First-principles data

NpSe3 [P21/m] was studied in r2SCAN, where its volume per atom equals 28.3 Å^3/atom.
Within r2SCAN+rVV10, monoclinic Pt2BrCl3 [#4] is found to have a volume per atom of 23.7 Å^3/atom.
rhombohedral NaMn(CN)3 [#148] was studied in r2SCAN, where its ρ equals 2.23 g cm⁻³, its energy relative to competing phases equals 196 meV per atom and its cohesive energy equals 5.33 eV per atom.
As measured, BaI2 (Pnma) has a volume of 42.18 Å³/atom (diffraction). Within r2SCAN, trigonal BaI2 (barium diiodide) [#164] is found to have a volume per atom of 54.8 Å^3/atom.